Computed values

Formula & Symmetry & System & Method & Remark & V/N [Å³ per atom] & observed \\
\hline
3R-tungsten(IV) selenide & - & - & DFT-LDA & - & 19.6 & WSe2 (P63/mmc): volume 20.15 Å³/atom (diffraction) \\
Cd₃MgSeTe₃ & P3m1 & - & r2SCAN meta-GGA & - & 33.3 & - \\
Pb₂ScNaO₆ & R3 & - & r2SCAN+rVV10 & - & 13.1 & - \\
CaBa₂C₃N₆ & C2/m & - & DFT-LDA & - & 17.1 & - \\
PdBaH₆ & R3̄m & - & PET-MAD-S 1.6 (machine-learned potential) & - & 12.0 & - \\
NaCdIrH6 & F-43m & - & DFT (PBEsol) & - & 9.1 & - \\
Ca₂N₂S & C2/c & - & r2SCAN+SOC & - & 17.4 & - \\
Pb5STe4 & R3m & - & MACE-MPA-0 (machine-learned potential) & doubtful: it relaxed to a cell whose proportions differ from the given one's by over 8% & 44.2 & - \\
Ga₃InPSb₃ & P3m1 & [0001] axis strained uniaxially by +1% & HSE12+SOC & - & 28.2 & - \\
Zn₂RuLa₃ & P4/mmm & - & BEEF-vdW & - & 25.9 & - \\
ZnLiPd₆Pt₄ & I4/mmm & - & r2SCAN meta-GGA & - & 14.5 & - \\
Zr₂HfSc₃P₆ & C2/m & - & DFT (PBEsol) & - & 17.8 & - \\
Rb2Li2Cd2SeS3 & C2 & - & rMS-RPBEl & - & 27.0 & - \\
Ti₂ScN & Cmmm & - & DFT-LDA & - & 14.2 & - \\
V₃TaHf₂C₄ & C2 & - & r2SCAN meta-GGA & - & 12.5 & - \\
Hf₅C₂Ge₂Sn & R3m & - & HSE06 hybrid DFT & - & 20.6 & - \\
In₂Cu₄TiHf & P4/mmm & - & HSE06 hybrid DFT & - & 15.7 & - \\
rhombohedral AlBiO₃ & - & - & TM & - & 11.0 & - \\
Rh₄Nb₄SbP₃ & P4̄3m & - & r2SCAN+rVV10 & - & 17.3 & - \\
LiTiRhPb & F-43m & at 5 GPa & HSE06 hybrid DFT & - & 15.3 & - \\
CdPb₃Te₄ & Pmmm & under biaxial strain of -1% in the (001) plane & DFT (PBEsol) & - & 31.4 & - \\
In₈AuCu₃ & Pm3̄m & - & PET-OMAD-S (machine-learned potential) & - & 21.1 & - \\
Al₂GaP₃ & P3m1 & at a pressure of 1 GPa & DFT (PBEsol) & - & 20.1 & - \\
B11 TiAu & P4/nmm & +0.8% uniaxial strain along [001] & DFT (PBEsol) & - & 16.5 & unstrained TiAu (Pm-3m): volume 17.23 Å³/atom (diffraction) \\